Simulation summary

MgBaGeO<sub>4</sub> in P6<sub>3</sub>, no. 173
functional: DFT (r2SCAN)
enthalpy of formation: -2.60 eV atom⁻¹

MnO in I-4m2, no. 119
functional: DFT (r2SCAN)
volume: 12.8 Å³/atom
experiment: MnO (Fm-3m): volume = 10.97 Å³/atom (diffraction)